Sr2CaAl in P4/mmm by r2SCAN+SOC => cell volume per atom 39.9 Å³/atom
GaAl₂InAs₂Sb₂ in #6, -0.75% isotropic strain within the (010) plane by GGA-PBEsol => cell volume per atom 26.8 Å³/atom
Hg4SSe3 in P3m1 by r²SCAN (remark: doubtful: two programs disagree under PBEsol) => cell volume per atom 28.7 Å³/atom
Sc₂SbTe in #123 by r²SCAN => cell volume per atom 25.4 Å³/atom
Cu₄FeS₄ in #121, uniaxial [001] strain of +1% by GGA-PBEsol => cell volume per atom 16.1 Å³/atom
Mg2CdTe3 in Cmc21 by r²SCAN => cell volume per atom 34.3 Å³/atom
Ga₂In₅P₅As₂ in #160, at 2 gigapascals by r²SCAN => cell volume per atom 24.2 Å³/atom
Ta2Ru in P-3m1 by r²SCAN => cell volume per atom 16.3 Å³/atom
GaAl3N3P in Cm by DFT-LDA => cell volume per atom 12.5 Å³/atom
Hf2NbC3 in P-3m1, +1.6% uniaxial strain along [0001] by MACE-MPA-0 (machine-learned potential) => cell volume per atom 12.2 Å³/atom
FeAsS in P21/c by r²SCAN => cell volume per atom 14.2 Å³/atom [measured: volume = 14.62 Å³/atom (diffraction)]
Hf₄AsC₂S in #187 by GGA-PBEsol => cell volume per atom 15.0 Å³/atom
NaLi2AgI4 in I-42m, -4.5% uniaxial strain along [110] by r²SCAN => cell volume per atom 35.7 Å³/atom
Mg₃BeS₄ in #215 by BEEF-vdW => cell volume per atom 20.7 Å³/atom
SnIn₂TeO₈ in #65, at 2 gigapascals by r2SCANh => cell volume per atom 12.1 Å³/atom
ScYP₂ in #166 by GGA-PBEsol => cell volume per atom 20.0 Å³/atom